Compound  Symmetry  Functional  Result  lab value
Ta4Fe7Si6  Im-3m  DFT-PBE  mass per unit volume 9.83 g/cm^3; signed distance to the hull of all other phases (positive above) 58 meV per atom; cohesive energy Ec 6.05 eV atom⁻¹; N(EF) 0.54 per eV per atom  -
orthorhombic HfFeSb  Pnma  DFT-r2SCAN  mass per unit volume 10.90 g/cm^3; signed distance to the hull of all other phases (positive above) 118 meV per atom; cohesive energy Ec 4.82 eV atom⁻¹; N(EF) 0.22 per eV per atom  -
trigonal CoU₂O₆  P321  r2SCAN+U  volume 13.4 Å³/atom  -
Ag3CuF6  P21/c  r2SCAN+rVV10  mass per unit volume 6.35 g/cm^3; signed distance to the hull of all other phases (positive above) -22 meV per atom; cohesive energy Ec 3.35 eV atom⁻¹  -
tetragonal potassium borohydride  -  DFT-r2SCAN  energy required to liberate one H₂ molecule 1.23 eV per molecule; relative mass loss Δm/m0 for the first H₂ release step 5.61 %  -
RbCl  Pm-3m  r2SCAN+U+rVV10  volume 29.3 Å³/atom  RbCl (Fm-3m): volume = 35.60 Å³/atom (diffraction)
tetragonal Co₂InSe₂  I4/mmm  DFT-r2SCAN  mass per unit volume 6.36 g/cm^3; signed distance to the hull of all other phases (positive above) 217 meV per atom; cohesive energy Ec 3.57 eV atom⁻¹; N(EF) 0.48 per eV per atom  -
chalcopyrite NaPN2  I-42d  DFT-r2SCAN  mass per unit volume 3.17 g/cm^3; signed distance to the hull of all other phases (positive above) -210 meV per atom; cohesive energy Ec 4.31 eV atom⁻¹  -
cubic Ra₂BiFeO₆  Fm3̄m  r2SCAN+U  net magnetization 0.00 μ_B/atom  -
orthorhombic Mn₂BeP₂  Ibam  DFT-r2SCAN  mass per unit volume 3.60 g/cm^3; cohesive energy Ec 3.82 eV atom⁻¹  -
orthorhombic CdMnO₃  Pnma  DFT-PBE  highest magnetic moment on any atom 2.35 μ_B; saturation magnetic polarisation Js 0.00 T; energy by which FM order is favored over the best competing order -34 meV per magnetic atom  -
Be2BO2N  P3m1  DFT-PBE  bulk modulus K 258 GPa  -